First-principles data

* FeSi-type PdAl, Mo dopant on an Al site (Mo_Al), 1 in 16: rev-vdW-DF2 density of states N(E) averaged over approximately EF ± 0.4 eV 0.314 states/eV per atom
* Sn6Ge9Si (space group Cm), neutral Ge vacancy (site 9 of 9), 32-atom cell, from the pure elements: DFT-LDA (remark: doubtful: a label or description may not fit the structure that was computed) ΔEf 1.67 eV
* CaPdCuGa2(100) surface (space group I-4m2), 6.4 Å film: r2SCAN+SOC surface energy γ 1.09 J/m2
* KInCl3 (space group R3): SCAN+rVV10 calculated maximum gap around the Fermi energy 2.567 eV, calculated gap between the highest occupied and lowest unoccupied levels 2.567 eV
* CaZrNb2O8 (space group I-4m2): GGA-PBEsol static relative permittivity 16.5
* Ca8BiSb5 (space group I-4), Sn dopant on a Sb site (Sn_Sb) (site 1 of 2), 1 in 10: HSE density of states N(E) averaged over approximately EF ± 0.4 eV 0.408 states/eV per atom
* Cu2CdGeSSe3(010) surface (space group Cm), 12.0 Å film: PET-OMat-S (machine-learned potential) surface energy γ 0.43 J/m2
* KCl2(001) surface (space group C2/m), 8.8 Å film: r²SCAN CBM depth below vacuum 4.51 eV
* Li, film, in (0001) orientation,, about 15 Å thick: r²SCAN density of states N(E) averaged over approximately EF ± 0.2 eV 0.481 states/eV per atom
* Ca2Zn3GaGe4 (space group P-4m2), neutral Zn-on-Ge antisite defect (Zn_Ge) (site 3 of 3), 30-atom cell, from the pure elements: optPBE-vdW (remark: doubtful: it includes the strain energy of another functional's geometry) ΔEf 0.08 eV
* Ta4BiS7 (space group Cm), middle pair: r²SCAN density of states N(E) averaged over approximately EF ± 0.4 eV 0.473 states/eV per atom
* Pb4SnSSe4 (space group I4/m), (110) surface, 13.5 Å film: GGA-PBEsol CBM depth below vacuum 3.77 eV
* Sr5Ga5Bi (space group P-6m2), neutral Sr vacancy (5-fold site), 33-atom cell, from the pure elements: r2SCAN+SOC (remark: doubtful: it includes the strain energy of another functional's geometry) ΔEf 1.46 eV
* CdMgZnS3 (space group Pm): B3PW91 calculated electronic band gap 3.33 eV
* PuH3 (space group P63/mmc): GGA-PBEsol (remark: not the ground state) unit-cell parameter a 3.674 Å, lattice parameter c 6.542 Å [lab value: a = 3.78 Å (quoted experiment)]
* La6Sb2AsBr6 (space group P-31m): rev-vdW-DF2 average volume per atom 33.8 Å^3/atom
* BaLaZn2Si2 (space group P-3m1), Mg dopant on a Zn site (Mg_Zn), 1 in 8: WC (remark: doubtful: it includes the strain energy of another functional's geometry) substitution energy E_sub 0.59 eV
* Pb8SSe6Te (space group Cmmm), P dopant on a Se site (P_Se) (site 2 of 2), 1 in 12: rev-vdW-DF2 calculated gap between the highest occupied and lowest unoccupied levels 0.000 eV
* InTe (space group Fm-3m), Cu substituting for In, 1 in 16: vdW-DF3-opt2 (remark: doubtful) substitution energy E_sub 0.81 eV
* Sc3Bi2Se (space group C2/m), neutral Se vacancy, 36-atom cell, from the pure elements: HSE (remark: doubtful: it includes the strain energy of another functional's geometry) ΔEf 4.52 eV
* SnPt3S8 (space group P2/m), 2D sheet, 2 layers: HSE06+D3 CBM depth below vacuum 4.52 eV
* Hf6CuZn5 (space group C2/m), neutral missing Zn atom (V_Zn) (site 3 of 3), 24-atom cell: HSE density of states N(E) averaged over approximately EF ± 0.4 eV 0.592 states/eV per atom
* BaIr4Si4 (space group I4/m), Sb substituting for Si, 1 in 12: rev-vdW-DF2 density of states N(E) averaged over approximately EF ± 0.4 eV 0.302 states/eV per atom
* Ba6GaSb2 (space group P31m), neutral interstitial B atom (B_i), 27-atom cell, from the pure elements: GGA-PBEsol ΔEf 1.04 eV
* MgTi2Ir2 (space group P4/mbm): r²SCAN enthalpy of formation -0.75 eV/atom
* SrSi6 (space group Cmcm), Ni substituting for Si (site 2 of 3), 1 in 36: GGA-PBEsol substitution energy E_sub -1.11 eV
* In3AlN3P (space group P3m1): HSE12 calculated electronic band gap 0.00 eV
* Zn2SbNi3O8 (space group R-3m), Au dopant on a Zn site (Au_Zn), 1 in 4: r²SCAN (remark: not the ground state) substitution energy E_sub 4.84 eV
* ordered Cd0.25Hg0.75Te (space group P-4m2): HSE calculated maximum gap around the Fermi energy 0.271 eV, calculated gap between the highest occupied and lowest unoccupied levels 0.271 eV
* Ba2Al4Si3Ge (space group P-4m2), neutral missing Al atom (V_Al) (site 1 of 3), 30-atom cell, from the pure elements: PET-MAD-S 1.6 (machine-learned potential) ΔEf -0.17 eV
* Ca5VO6 (space group C2/m), S dopant on an O site (S_O) (site 1 of 2), 1 in 24: GGA-PBEsol (remark: not the ground state) cell spin magnetic moment 12 μB, largest local magnetic moment (spin contribution) 2.255 μB
* Ti2Ni2Al (space group P4/mbm): GGA-PBEsol density of states N(E) averaged over approximately EF ± 0.4 eV 0.682 states/eV per atom